First-principles data

Formula	Symmetry	System	Theory	Result	observed
indium gallium aluminum arsenide (In2Ga3AlAs6)	Cm	-1% uniaxial strain along [100]	PBEsol	lattice constant a 13.49 Å; lattice constant b 4.109 Å; lattice constant c 11.65 Å; density 5.199 g/cm³; mean distance to the nearest neighbour 2.470 Å; shortest distance from As to its first shell of neighbours 2.422 Å	-
corundum-type Cr2O3	-	-	PBEsol	lattice constant a 4.853 Å; lattice constant c 13.75 Å; density 5.399 g/cm³; mean distance to the nearest neighbour 1.942 Å	a = 4.94, c = 13.57 Å (corundum), density 5.22 g/cm³ (eskolaite)
Cs6OCl4	R-3c	+1% biaxial strain in the (0001) plane	PBE	lattice constant a 13.69 Å; lattice constant c 16.83 Å; density 3.484 g/cm³; mean distance to the nearest neighbour 3.131 Å; shortest distance from Cs to its first shell of neighbours 2.879 Å; longest distance from Cs to its first shell of neighbours 2.879 Å	unstrained Cs6OCl4 (R-3c): a = 13.247, c = 16.58 Å (diffraction)
3C-SiC	-	-	PBEsol	lattice constant a 4.359 Å; density 3.215 g/cm³; mean distance to the nearest neighbour 1.888 Å; shortest distance from Si to another atom 1.888 Å	a = 4.36 Å (3C, 298 K), density 3.2 g/cm³ (cubic, 298 K)
ruthenium nickel silicide (RuNiSi4)	R-3m	at 5 GPa	PBEsol	lattice constant a 3.821 Å; lattice constant c 19.24 Å; density 5.572 g/cm³; mean distance to the nearest neighbour 2.328 Å; shortest distance from Ni to its first shell of neighbours 2.301 Å; longest distance from Ni to its first shell of neighbours 2.340 Å	-
tin tungsten oxide (SnWO5)	Pm	-0.8% biaxial strain in the (001) plane	PBEsol	lattice constant a 3.759 Å; lattice constant b 3.736 Å; lattice constant c 6.725 Å; density 6.777 g/cm³; mean distance to the nearest neighbour 1.887 Å; shortest distance from O to its first shell of neighbours 1.787 Å	-
indium gallium aluminum nitride (In2Ga2AlN5)	Imm2	-	PBE	lattice constant a 3.325 Å; lattice constant b 3.326 Å; lattice constant c 23.72 Å; density 5.902 g/cm³; mean distance to the nearest neighbour 2.021 Å	-
ordered Zn0.5Cd0.5O	P4/mmm	-	PBEsol	lattice constant a 3.200 Å; lattice constant c 4.513 Å; density 7.540 g/cm³; mean distance to the nearest neighbour 2.256 Å	-
magnesium mercury zinc sulfide (MgHgZnS3)	P3m1	-	PBEsol	lattice constant a 3.971 Å; lattice constant c 9.815 Å; density 4.788 g/cm³; mean distance to the nearest neighbour 2.403 Å; shortest distance from Mg to its first shell of neighbours 2.434 Å; longest distance from Mg to its first shell of neighbours 2.435 Å	-
GeSi2O6	C222	+2% uniaxial strain along [010]	PBE	lattice constant a 5.157 Å; lattice constant b 9.286 Å; lattice constant c 5.637 Å; density 2.766 g/cm³; mean distance to the nearest neighbour 1.639 Å; shortest distance from Ge to its first shell of neighbours 1.747 Å	-
Bi2EuO4Br	P4/mmm	-	PBE	lattice constant a 3.949 Å; lattice constant c 9.409 Å; density 8.077 g/cm³; mean distance to the nearest neighbour 2.443 Å; shortest distance from Bi to its first shell of neighbours 2.261 Å; longest distance from Bi to its first shell of neighbours 2.261 Å	a = 3.901, c = 9.179 Å (powder X-ray diffraction)
Zn2Na2CSe	P4mm	-1.5% uniaxial strain along [110]	PBEsol	lattice constant a 3.823 Å; lattice constant c 7.122 Å; density 4.273 g/cm³; mean distance to the nearest neighbour 2.440 Å; shortest distance from Se to its first shell of neighbours 2.778 Å; longest distance from Se to its first shell of neighbours 2.875 Å	-
barium strontium titanium oxide (BaSrTi2O6)	P4mm	-	PBE	lattice constant a 3.968 Å; lattice constant c 8.166 Å; density 5.381 g/cm³; mean distance to the nearest neighbour 2.084 Å	-
Ge2BiSb3Te8	Cm	+1.5% uniaxial strain along [010]	PBEsol	lattice constant a 26.14 Å; lattice constant b 4.314 Å; lattice constant c 7.354 Å; density 6.996 g/cm³; mean distance to the nearest neighbour 2.966 Å; shortest distance from Sb to its first shell of neighbours 3.006 Å	-
beta-Ge3N4	P63/m	+0.75% biaxial strain in the (0001) plane	PBEsol	lattice constant a 8.117 Å; lattice constant c 3.074 Å; density 5.186 g/cm³; mean distance to the nearest neighbour 1.843 Å; shortest distance from N to its first shell of neighbours 1.843 Å; longest distance from N to its first shell of neighbours 1.859 Å	unstrained Ge3N4 (phase not stated): density 5.25 g/cm³ (300 K); unstrained Ge3N4 (β, P63/m): a = 8.028, c = 3.077 Å
ReNCl4	I4	+2.4% uniaxial strain along [001]	r²SCAN+rVV10	lattice constant a 8.132 Å; lattice constant c 4.111 Å; density 4.179 g/cm³; mean distance to the nearest neighbour 2.085 Å; shortest distance from Re to its first shell of neighbours 1.673 Å; longest distance from Re to its first shell of neighbours 1.673 Å	unstrained ReNCl4 (I4): a = 8.267, c = 4.051 Å (crystal structure determination)
niobium germanide (Nb5Ge3)	I4/mcm	-1.5% biaxial strain in the (110) plane	PBE	lattice constant a 6.689 Å; lattice constant c 11.88 Å; density 8.532 g/cm³; mean distance to the nearest neighbour 2.622 Å; shortest distance from Ge to its first shell of neighbours 2.540 Å; longest distance from Ge to its first shell of neighbours 2.970 Å	unstrained Nb5Ge3 (W5Si3 type, I4/mcm): density 8.55 g/cm³ (X-ray density); unstrained Nb5Ge3 (tetragonal, I4/mcm): a = 10.165, c = 5.135 Å (X-ray diffraction)
cobalt palladium silicide (CoPdSi2)	P21	+1% biaxial strain in the (001) plane	PBE	lattice constant a 4.687 Å; lattice constant b 4.710 Å; lattice constant c 4.596 Å; density 7.256 g/cm³; mean distance to the nearest neighbour 2.400 Å; shortest distance from Pd to its first shell of neighbours 2.434 Å	-
platinum palladium nickel silicide (Pt2PdNiSi4)	Pm	at 20 GPa	PBE	lattice constant a 5.338 Å; lattice constant b 3.434 Å; lattice constant c 5.769 Å; density 10.48 g/cm³; mean distance to the nearest neighbour 2.338 Å; shortest distance from Pt to its first shell of neighbours 2.329 Å	-
titanium tantalum vanadium carbide (TiTa4VC4)	C2/m	-	PBEsol	lattice constant a 14.59 Å; lattice constant b 3.083 Å; lattice constant c 5.341 Å; density 12.12 g/cm³; mean distance to the nearest neighbour 2.138 Å; β of the conventional cell 97.00 °	-
C40 CrSi2	P6222	at 3 GPa	r2SCAN	lattice constant a 4.346 Å; lattice constant c 6.291 Å; density 5.236 g/cm³; mean distance to the nearest neighbour 2.443 Å; shortest distance from Si to its first shell of neighbours 2.442 Å; longest distance from Si to its first shell of neighbours 2.513 Å	CrSi2 (C40, P6222) at ambient pressure: density 4910 kg/m³; CrSi2 (hexagonal CrSi2 type, P6222) at ambient pressure: a = 4.428, c = 6.369 Å (300 K)
tin platinum telluride (Sn4PtTe10)	P-3m1	at 4 GPa	rev-vdW-DF2	lattice constant a 4.140 Å; lattice constant c 28.19 Å; density 7.723 g/cm³; mean distance to the nearest neighbour 2.931 Å; shortest distance from Pt to its first shell of neighbours 2.721 Å; longest distance from Pt to its first shell of neighbours 2.721 Å	-
NbMoN2	P-3m1	at 5 GPa	LDA	lattice constant a 2.868 Å; lattice constant c 11.12 Å; density 9.092 g/cm³; mean distance to the nearest neighbour 2.151 Å; shortest distance from Mo to its first shell of neighbours 2.144 Å; longest distance from Mo to its first shell of neighbours 2.156 Å	-
In2Ga2PSbAs2	C2	-	PBE	lattice constant a 13.32 Å; lattice constant b 6.041 Å; lattice constant c 6.041 Å; density 5.122 g/cm³; mean distance to the nearest neighbour 2.512 Å; β of the conventional cell 116.4 °	-